DFT results

cuprite Cu2O, under biaxial strain of +2.4% in the (110) plane, other dimensions fixed by r²SCAN (remark: without LO-TO splitting) -> highest optical phonon frequency at Γ 599 cm⁻¹; vs experiment: unstrained Cu2O (cuprite, Pn-3m): highest zone-centre phonon 605 cm⁻¹ (single crystal, infrared reflectance with Kramers-Kronig transformation)
ordered Sc0.5Ga0.5N (space group Imma, no. 74) by LDA (remark: doubtful: it includes the strain energy of another functional's geometry) -> E_form -1.32 eV/atom
C1 N1 Ti1 V1 (space group P4/mmm, no. 123), uniaxial strain ∥ [001]: -1% by PBEsol -> mean transverse strain ε_trans 0.200 %
In1 Li3 (space group Fm-3m, no. 225), constrained to the Li3Hg lattice by PBE+D3(BJ) -> N(E) within ~0.2 eV of E_F 0.369 states/eV per atom, average Fermi velocity 8.867 10⁵ m/s
ordered Ga0.75Al0.25P (space group R3m, no. 160), 1.5 GPa by r2SCAN+rVV10 -> calculated minimum direct band gap 2.072 eV
pyrochlore Y2Hf2O7 (space group Fd-3m, no. 227), +2% [001] uniaxial strain, lateral dimensions fixed by PBE -> elastic strain energy 4.747 meV per atom, uniaxial tensile stress (negative in compression) 5.945 GPa
ZrO2 (space group Pca21) by PET-OMat-S (machine-learned potential) -> incompressibility 190 GPa; vs experiment: ZrO2 (ZrO2 type, 7-coordinated, P21/c): bulk modulus 210 GPa
In3 O6 Sc1 (space group R3, no. 146), under biaxial strain of +1.6% in the (0001) plane, other dimensions fixed by LAK -> effective mass of electrons 0.28 m0
C5 Ge1 Si2 (space group Cm, no. 8) by r²SCAN -> atomic volume 9.5 Å^3/atom
CuAu-ordered CuInSe2, 1.5 GPa by PBEsol (remark: doubtful) -> frequency of the lowest Γ-point optical mode (negative values denote imaginary frequencies) 33.24 cm⁻¹
rock-salt ZnO (space group Fm-3m, no. 225), biaxially strained by +1.5% in the (001) plane by PBE -> crystal density 6.543 g/cc, average nearest-neighbor distance 2.131 Å, minimum first-shell distance around O 2.131 Å, longest O–neighbour distance in the first coordination sphere 2.202 Å, out-of-plane strain ε_⊥ for the (001) orientation -1.781 %; vs experiment: unstrained ZnO (rock salt, Fm-3m): density 6.91 g/cm³
Nb1 Te2, 2D sheet by CHGNet 0.3.0 (machine-learned potential) (remark: without LO-TO splitting) -> highest optical phonon frequency at Γ 186 cm⁻¹
Ge1 O4 Zr1 (space group Cmmm, no. 65) by rigid-ion Morse (force field) -> atomic volume 11.1 Å^3/atom; vs experiment: Ge1 O4 Zr1 (I41/a): volume 10.41 Å³/atom (diffraction)
C2 Ta1 Ti1 (space group P4/mmm, no. 123) by PET-OMat-S (machine-learned potential) -> c44 158.4 GPa
Al1 Ga1 N1 P1 (space group P3m1, no. 156), 1.5 GPa by PET-OMat-S (machine-learned potential) -> frequency of the lowest Γ-point optical mode (negative values denote imaginary frequencies) 72.01 cm⁻¹
Bi1 F1 Sn1 (space group P-6m2, no. 187), constrained to the SnSbF lattice by PBEsol -> average nearest-neighbor distance 2.773 Å, mean bond length between the Bi site and its 14 nearest neighbours 3.156 Å